TlPbLaF6 (Cmcm) was studied in DFT (r2SCAN), where its ΔE_f equals -3.24 eV/atom.
Within DFT (r2SCAN), CaIrPdSi2 (I-4m2) is found to have a ΔE_f of -0.88 eV/atom.
Within DFT (r2SCAN), PON (P-4) is found to have a ΔE_f of -1.18 eV/atom. Experiment gives PON (alloy, I-42d) a formation enthalpy of -371.7 kJ/mol (298 K, high-temperature solution calorimetry in sodium molybdate melt).
Within DFT (r2SCAN), BaIn2O4 (P21/m) is found to have a ΔE_f of -2.17 eV/atom.
half-Heusler HfPtGe was studied in r²SCAN+rVV10, where its ΔE_f equals -1.06 eV/atom.
Within DFT (r2SCAN), tetradymite-type Hf2PTe2 is found to have a ΔE_f of -1.17 eV/atom.
AcRuGa2 (Cmcm) was studied in DFT (r2SCAN), where its ΔE_f equals -0.57 eV/atom.
Nd4PO4I (Cmcm) was studied in DFT (r2SCAN), where its ΔE_f equals -2.96 eV/atom.
Li2BaI4 (Pnma) was studied in r²SCAN+rVV10, where its ΔE_f equals -1.66 eV/atom.
Within r²SCAN+D4, niobium oxide dibromide (C2) is found to have a ΔE_f of -1.79 eV/atom.
Within r²SCAN+rVV10, HgZnO2 (P42/mmc) is found to have a ΔE_f of -0.91 eV/atom.
ThRhP (P63/mmc) was studied in DFT (r2SCAN), where its ΔE_f equals -1.45 eV/atom.
PbSiO4 (I41/amd) was studied in r²SCAN+rVV10, where its ΔE_f equals -1.93 eV/atom.
Gd2TeS2 (Immm) was studied in r²SCAN+rVV10, where its ΔE_f equals -2.11 eV/atom.
Within r²SCAN+rVV10, BiSF (R-3m) is found to have a ΔE_f of -1.36 eV/atom.
Within DFT-PBEsol, Sm2CuAuPb2 (P3m1) is found to have a ΔE_f of -0.56 eV/atom.
Within DFT (r2SCAN), Ca3Mg3AlSi2 (P-62m) is found to have a ΔE_f of -0.39 eV/atom.
Ir3Be2 (I4/mmm) was studied in DFT (r2SCAN), where its ΔE_f equals -0.08 eV/atom.
CdGa2Se2S2 (Fmm2) was studied in HSE06+D3, where its ΔE_f equals -0.75 eV/atom.
Within DFT (r2SCAN), KPbBiF6 (P-6) is found to have a ΔE_f of -2.71 eV/atom.
Hf2Tl2B (P-3m1) was studied in DFT (r2SCAN), where its ΔE_f equals -0.33 eV/atom.
MgTiW3N6 (P6322) was studied in DFT (r2SCAN), where its ΔE_f equals -1.06 eV/atom.
Within DFT (r2SCAN), Zr5Al4 (P63/mcm) is found to have a ΔE_f of -0.46 eV/atom. As measured, it has a formation enthalpy of -468 kJ/mol (Knudsen effusion).
NbRh3 (P63/mmc) was studied in DFT-PBE, where its ΔE_f equals -0.53 eV/atom.